{"compound": "Ta2MnFeRu4", "space_group": "I4/mmm", "method": "HSE12s", "calculated Eg [eV]": 0.00}
{"compound": "MgGeN2", "space_group": "P63/mmc", "method": "HSE", "calculated Eg [eV]": 1.33, "experiment": "MgGeN2 (Pna21): band gap 4.28 eV (film, optical transmittance)"}
{"compound": "AgVGe", "space_group": "P4/nmm", "method": "BLYP", "calculated Eg [eV]": 0.00}
{"compound": "In2Al2P3Sb", "space_group": "R3m", "method": "evGW@r²SCAN", "calculated Eg [eV]": 1.49}
{"compound": "Ag2SnSe2Te", "space_group": "Cmc21", "method": "r²SCANh", "calculated Eg [eV]": 0.85}
{"compound": "MgAg2SiS4", "space_group": "P-42m", "method": "GGA-PBEsol", "calculated Eg [eV]": 1.21}
{"compound": "Hf3SSe2Te3", "space_group": "P3m1", "system": "biaxial ε∥ = -1.5%, (0001) plane", "method": "HSE06+D3(BJ)", "calculated Eg [eV]": 0.00}
{"compound": "Ba3SrGe2S8", "space_group": "Pm", "method": "SG4", "calculated Eg [eV]": 2.36}
{"compound": "KCuS", "space_group": "Cmcm", "method": "N12", "calculated Eg [eV]": 2.13}
{"compound": "zinc-blende AlN", "system": "biaxial ε∥ = +1%, (001) plane", "method": "HSE", "calculated Eg [eV]": 4.50, "experiment": "unstrained AlN (zincblende, F-43m): band gap 5.34 eV"}
{"compound": "HfWCS", "space_group": "P-6m2", "method": "HSE", "calculated Eg [eV]": 0.00}
{"compound": "B2AsSb", "space_group": "P-4m2", "system": "-0.75% uniaxial strain along [001]", "method": "PBEsol+D3", "calculated Eg [eV]": 0.83}
{"compound": "orthorhombic PtSi", "space_group": "Pnma", "system": "uniaxially strained by +1% along [001]", "method": "HSE", "calculated Eg [eV]": 0.00, "experiment": "unstrained PtSi (B31, Pnma): band gap 0 eV (a metal, no gap)"}
{"compound": "Pd5In2Cu", "space_group": "I4/mmm", "method": "r²SCAN", "calculated Eg [eV]": 0.00}
{"compound": "YScIn2N4", "space_group": "Cm", "method": "HSE", "calculated Eg [eV]": 2.14}
{"compound": "Ga3PSb2", "space_group": "P3m1", "method": "HSE", "calculated Eg [eV]": 0.00}
{"compound": "RbCaAt3", "space_group": "P63/mmc", "system": "cell parameters taken from CsCaAt3", "method": "DD-r²SCANH", "calculated Eg [eV]": 4.52}
{"compound": "Ag3Ga3S3Te2Se", "space_group": "P31m", "system": "cell parameters taken from In3Ga3S3Te2Se", "method": "r²SCAN+D3(BJ)", "calculated Eg [eV]": 0.00}
{"compound": "TiAuAl", "space_group": "P-62m", "method": "LDA", "calculated Eg [eV]": 0.00}
{"compound": "Ca2MgCrO6", "space_group": "I4/m", "method": "M06-SX", "calculated Eg [eV]": 1.97}
{"compound": "LaLiO2", "space_group": "P63/mmc", "method": "GGA-PBEsol", "calculated Eg [eV]": 3.09}
{"compound": "Mg2Cd2SSe3", "space_group": "P3m1", "system": "biaxial ε∥ = +1%, (11-20) plane", "method": "HSE", "calculated Eg [eV]": 2.18}
{"compound": "Y3InAg2", "space_group": "P-3m1", "method": "r²SCAN", "calculated Eg [eV]": 0.00}
{"compound": "K2HfF4Cl2", "space_group": "C2/m", "method": "DD-PBE0", "calculated Eg [eV]": 9.89}